Calculated properties

| compound | space group | case | expt. | functional | remark | result |
|---|---|---|---|---|---|---|
| ZnSiN2 | R3m | -3% biaxial strain in the (0001) plane | - | GW (G₀W₀@PBE) | - | calculated band gap 2.00 eV |
| TaMo2B6 | P6/mmm | +4.5% shear strain between [11-20] and [1-100] | - | PBEsol | - | mean distance to the nearest neighbour 1.945 Å; shortest distance from B to its first shell of neighbours 1.732 Å; longest distance from B to its first shell of neighbours 1.801 Å |
| Ge5SiN8 | I-4 | - | - | MACE-MPA-0+D3(BJ) (machine-learned potential) | - | volume 11.2 Å³/atom |
| GaAl2P3 | P3m1 | - | - | r²SCAN | without LO-TO splitting | highest zone-center phonon frequency 450 cm-1 |
| PbZnS2 | R-3m | - | - | LAK | - | volume 22.0 Å³/atom |
| CuIn2GeO6 | P-6m2 | - | - | LDA | - | lattice constant a 3.396 Å; lattice constant c 11.39 Å; density 6.741 g/cm³; mean distance to the nearest neighbour 1.932 Å |
| ordered Nb0.25Ta0.75O2 | Immm | - | - | PBE | - | density of states within about 0.4 eV of the Fermi level 0.410 states/eV per atom |
| L21 Ni2CuSn | - | - | volume 13.05 Å³/atom (diffraction) | PBEsol | - | volume 13.0 Å³/atom |
| Pb2TiSnO6 | I4/m | - | - | LDA | - | mean electron effective mass 0.33 m_e |
| GeSc2Se4 | - | sheet, +0.75% biaxial strain in its plane | - | vdW-DF-C09 | doubtful: the gap is so narrow that the bands may be crossed or inverted | calculated band gap 0.10 eV |
| brannerite-type CdV2O6 | C2/m | +3% biaxial strain in the (010) plane | - | PBEsol | - | mean electron effective mass 1.65 m_e |
| A-type La2O3 | - | +3% biaxial strain in the (0001) plane | unstrained La2O3 (P-3m1): static permittivity 30 (approximate) | PBE | - | static dielectric constant 38.5 |
| ordered Ga0.5Al0.5N | P3m1 | - | - | r²SCAN | - | calculated smallest direct gap 3.245 eV |
| NiCu | P-3m1 | - | - | PBE | - | net magnetic moment 0.21 μB/atom |
| CdSe | - | 2D form | - | HSE03 | doubtful | calculated smallest direct gap 2.371 eV |
| K3Na3Cu6As4 | Cm | - | - | PET-OMat-S (machine-learned potential) | - | volume 22.8 Å³/atom |
| Sn2GeSiS8 | Pmmm | - | - | PBE | - | volume 22.1 Å³/atom |
| vacancy-ordered double perovskite Cs2SnCl6 | Fm-3m | - | highest zone-centre phonon 308 cm⁻¹ (vacancy-ordered double perovskite, powder, Raman spectroscopy) | PET-OMAD-S (machine-learned potential) | without LO-TO splitting | highest zone-center phonon frequency 293 cm-1 |
| CdSnO3 | C2/m | +2% biaxial strain in the (010) plane | - | SevenNet-l3i5 (machine-learned potential) | - | energy relative to the unstrained cell 6.551 meV/atom; mean in-plane stress, positive in tension 3.553 GPa |
| Re3MoO12 | I4mm | at 6 GPa | - | PET-OMat-S (machine-learned potential) | - | volume 13.3 Å³/atom |
| ordered WGe0.5Si1.5 | Amm2 | +0.8% biaxial strain in the (001) plane | - | PET-OMat-S (machine-learned potential) | - | energy relative to the unstrained cell 2.327 meV/atom; mean in-plane stress, positive in tension 3.288 GPa |
| NbMoN2 | P-3m1 | +1.6% biaxial strain in the (0001) plane | - | PET-OMat-S (machine-learned potential) | - | volume 10.8 Å³/atom |
| 2H delafossite AgAlO2 | - | +3% biaxial strain in the (0001) plane | - | PBEsol | - | lowest optical phonon at the zone centre (negative if imaginary) 54.14 cm⁻¹; mean electronic relative permittivity 5.781; long-wavelength refractive index (mean over directions) 2.404; birefringence (extraordinary less ordinary index) -0.168 |
| B2 CoFe | Pm-3m | - | ordered moment 2.9 μB (for Fe, ordered alloy, neutron diffraction and magnetometer) | LDA | - | density of states within about 0.2 eV of the Fermi level 0.859 states/eV per atom; mean Fermi velocity 3.317 10⁵ m/s; spin polarisation near the Fermi level -61.89 %; largest spin moment on one atom 2.610 μB |